First-principles data

When MgS2 (space group R-3m) (started as C2/m) is calculated with revPBE+D4, the volume is 20 Å³/atom.

When In4PAsSb2 (space group Cm) is calculated with PET-OMAD-S (machine-learned potential), the lowest optical phonon at the zone centre (negative if imaginary) is 32.39 cm⁻¹.

When Ti3Nb3C4Si2 (space group P3m1) is calculated with SevenNet-l3i5 (machine-learned potential), the elastic constant C44 is 113.5 GPa, the Poisson's ratio (Hill average) is 0.282, the longitudinal speed of sound in a polycrystal is 7.488 km/s, the transverse speed of sound in a polycrystal is 4.124 km/s and the elastic Debye temperature is 587.1 K.

We ran MACE-MPA-0 (machine-learned potential) on RuNiGe2 (space group P21, monoclinic) and found that its shear modulus (Hill average) is 61.04 GPa and its Young's modulus (Hill average) is 160.0 GPa.

When SrH4O3 (space group Pmc21, orthorhombic) (+1.6% biaxial strain in the (100) plane) is calculated with PBE+D3(BJ), the mean electron mass is 0.48 m_e.

When Ag2CuAl (space group P4/mmm, tetragonal) (at 16 GPa) is calculated with DFT (PBEsol), the volume is 13 Å³/atom.

When CuAl2-type chromium diantimonide (spins ferromagnetic) is calculated with DFT (PBEsol), the density of states within about 0.4 eV of the Fermi level is 0.684 states/eV per atom, the spin polarisation near the Fermi level is 18.89 % and the largest spin moment on one atom is 1.789 μB. Measurements on CrSb2 (orthorhombic marcasite, Pnnm) find an ordered moment of 1.9 μB (for Cr, neutron diffraction).

We ran DFT-LDA on CoPt3GeSi3 (space group Pm, monoclinic) and found that its density of states within about 0.2 eV of the Fermi level is 0.280 states/eV per atom.